Simulation summary

Q: What does HISS give for RuPtCuAl in F-43m?
A: The computed electronic band gap is 0.0 eV.

Q: What does optB88-vdW give for cubic TaNiCu₄ in No. 216?
A: The enthalpy of formation is 0.1 eV per atom.

Task: estimate the LDA result for Hf2MnFeRu4 in I4/mmm.
Answer: enthalpy of formation -0.2 eV per atom

Q: What does PBEsol give for rhombohedral Ba₃Ca₃Bi₂SbH₃ in No. 155?
A: The longitudinal wave speed cL in a polycrystal is 3.259 km/s, the transverse sound velocity vt of the polycrystalline aggregate is 1.770 km/s and the elastic-constant Debye temperature TD is 193.7 K.

Q: What does HSE06 give for Ba4Cu in Pm-3m?
A: The enthalpy of formation is 0.0 eV per atom.

Q: What does PBEsol give for triclinic CaMg₂Al₂Se₆ in No. 1?
A: The bulk modulus B0 is 31 GPa.

Task: estimate the r2SCAN result for trigonal BaCa in No. 164.
Answer: ρλ figure of merit for c-axis transport 30.49 10⁻¹⁶ Ω m²

Task: estimate the r2SCAN+D3(BJ) result for trigonal Pt₂Se₃Te in No. 156.
Answer: lowest zone-centre optic mode frequency (negative when imaginary) 34.22 1/cm

Task: estimate the PET-OMat-S (machine-learned potential) result for tetragonal NaScO₂ in No. 141.
Answer: volume 12 Å³/atom
When NaScO2 (R-3m) is measured, the volume is 11.77 Å³/atom (diffraction).

Q: What does PBEsol give for monoclinic Na₂Se₅ in No. 12?
A: The G_VRH is 7.45 GPa, the E_VRH is 20.58 GPa, the νH is 0.380, the longitudinal wave speed cL in a polycrystal is 2.986 km/s, the transverse sound velocity vt of the polycrystalline aggregate is 1.313 km/s and the elastic-constant Debye temperature TD is 152.6 K.

Q: What does PBEsol give for rhombohedral NbW₂C₂ in No. 166 (remark: without LO-TO splitting)?
A: The highest Γ-point phonon frequency is 675 1/cm.

Task: estimate the PET-OMat-S (machine-learned potential) result for orthorhombic MoZr₂TiN₄ in No. 25.
Answer: enthalpy of formation -1.4 eV per atom

Q: What does PET-OMat-S (machine-learned potential) give for tetragonal Au₂CdI₄ in No. 111?
A: The G_VRH is 5.46 GPa, the E_VRH is 14.59 GPa, the second-order elastic constant C11 is 19.31 GPa, the second-order elastic constant C12 is 11.89 GPa, the second-order elastic constant C13 is 12.92 GPa and the second-order elastic constant C33 is 18.90 GPa.

Task: estimate the PET-OMAD-S (machine-learned potential) result for Cu2Sn in P-3m1 (remark: doubtful).
Answer: enthalpy of formation 0.1 eV per atom

Q: What does SevenNet-l3i5 (machine-learned potential) give for monoclinic Mg₂Zn₂SnPbO₈ in No. 12 (on the lattice of Mg2Zn2SnGeO8) (remark: without LO-TO splitting)?
A: The highest Γ-point phonon frequency is 648 1/cm.

Q: What does r2SCAN give for rhombohedral PbSnSSe in No. 160?
A: The volume is 27 Å³/atom.